First-principles data

According to DFT (r2SCAN), Ba$_{4}$S$_{3}$Cl$_{2}$ (C2/m, #12) has a calculated band gap of 3.08 eV.
According to PBEsol+U+V, tetragonal FeCr$_{2}$O$_{4}$ (element: Fe) has a mean U by linear response of 7.35 eV, a mean V to the ligands by linear response of 1.15 eV and a d share of the valence-band top by PBEsol+U+V of 50 %.
At the hybrid DFT (HSE06) level, Sb2S3 (C2) shows a calculated least direct gap of 1.85 eV. Experimentally, Sb2S3 (Pnma) has a smallest direct gap of 1.72 eV (single crystal, direct, optical absorption).
According to r2SCAN+rVV10, TlPbI$_{3}$ (Cmcm, #63) has a density of 6.48 g/cm³, an energy above competing phases of -1 meV/atom and a cohesive energy of 2.70 eV/atom. In experiments on it, the density is 6.6 g/cm³ (measured density).
At the hybrid DFT (HSE06) level, Li2GeAs2 (Ibam) shows a calculated least direct gap of 1.35 eV.
According to DFT (r2SCAN), Mn$_{3}$PtN antiperovskite has an energy of formation of -0.66 eV/atom.
According to DFT (r2SCAN), Y$_{3}$Pt$_{2}$ (P4/mbm, #127) has a volume of 23.8 Å³/atom.
At the r2SCAN+U (U by linear response) level, Rb$_{6}$Cr$_{5}$S$_{8}$ (I4mm, #107) (element: Cr) shows a band gap by r2SCAN with its own U alone of 2.09 eV.
At the hybrid DFT (HSE06) level, Li18Ge4O17 (I-4) shows a calculated band gap of 5.99 eV.
At the hybrid DFT (HSE06) level, AgSbTeO6 (P312) shows a calculated band gap of 1.89 eV.
According to hybrid DFT (HSE06), TlAlTe$_{2}$ (P2$_{1}$/c, #14) has a calculated least direct gap of 2.24 eV.
According to r2SCAN+rVV10, CsTl$_{4}$I$_{5}$ (I4/m, #87) has a net moment of 0.00 μB/atom.
According to a test of r2SCAN+U's magnetic order (no splitting calculated), α-CoSO$_{4}$ has a mean altermagnetic splitting in HSE06 of 0.000 eV.
According to DFT (PBE), HgCo$_{2}$O$_{4}$ (Pmma, #51) has a shear modulus of 25 GPa and a Young's modulus of 63 GPa.
At the DFT (r2SCAN) level, URuSi (Pnma) (no spin) shows a volume of 16.5 Å³/atom.
According to GW (G0W0 from r2SCAN), KAsF6 (R-3) has a calculated band gap of 11.19 eV.
At the DFT (r2SCAN) level, Mn$_{2}$SiO$_{4}$ (Pc, #7) shows a largest atomic moment of 3.96 μB, a magnetisation of 0.00 T and a lead of parallel spins over the best other order of -126.8 meV per magnetic atom. When Mn2SiO4 (orthorhombic, Pnma) is measured, the ordered moment is 5 μB (for Mn, 4.2 K).
According to DD-r2SCANH with spin-orbit coupling, NaSbSe2 (P21/c) has a calculated band gap of 1.64 eV. As measured, NaSbSe2 (Fm-3m) has a band gap of 1.3 eV (298 K, approximate).
At the DFT (PBE) level, Rb$_{2}$BaVI$_{6}$ (P2$_{1}$/c, #14) shows a volume of 45.0 Å³/atom.
At the DFT (r2SCAN) level, Cs$_{3}$PdSb (Cmcm, #63) shows a volume of 45.8 Å³/atom.
According to DFT (r2SCAN), LiV3O4 (P-1) has an energy of formation of -2.41 eV/atom.
At the DFT (r2SCAN) level, OsSbTe (P21/c) shows a net moment of 0.00 μB/atom.
According to HSEsol, RbAg$_{3}$Se$_{2}$ (P-3m1, #164) has a net moment of 0.00 μB/atom.
According to DFT (r2SCAN), SrC$_{6}$ (R-3m, #166) has a calculated band gap of 0.00 eV. Experimentally, SrC6 (P63/mmc) has a band gap of 0 eV (a metal, no gap).
At the r2SCAN+rVV10 level, CuGeSiO$_{5}$ (Imm2, #44) shows a density of 3.57 g/cm³, an energy above competing phases of 106 meV/atom and a cohesive energy of 5.36 eV/atom.
At the DFT (PBE) level, Cr$_{6}$CSb$_{2}$N (Fm-3m, #225) shows a largest atomic moment of 1.15 μB, a magnetisation of 0.00 T, a size of the spin polarisation at Fermi level of 0.0 % and a lead of parallel spins over the best other order of -28 meV per magnetic atom.
According to DFT (PBE), WRh$_{3}$ (P6$_{3}$/mmc, #194) has a volume of 14.3 Å³/atom. Experiment gives it a volume of 14.00 Å³/atom (diffraction).
According to hybrid DFT (HSE06), LiB2F7 (C2/m) has a calculated band gap of 11.01 eV.
At the hybrid DFT (HSE06) level, CsBa$_{2}$InPa$_{2}$O$_{9}$ (Amm2, #38) shows a calculated least direct gap of 4.84 eV.
At the GW (G0W0 from r2SCAN) level, NaInS2 (R-3m) shows a calculated band gap of 3.29 eV. Measurements on NaInS2 (R-3m) find a band gap of 2.3 eV.
According to r2SCAN+rVV10, cubic perovskite RbGeI$_{3}$ has a density of 4.47 g/cm³, an energy above competing phases of 41 meV/atom and a cohesive energy of 2.70 eV/atom.
At the DFT (PBEsol) level, Cs4BaU3O12 (Im-3) shows a net moment of 0.00 μB/atom.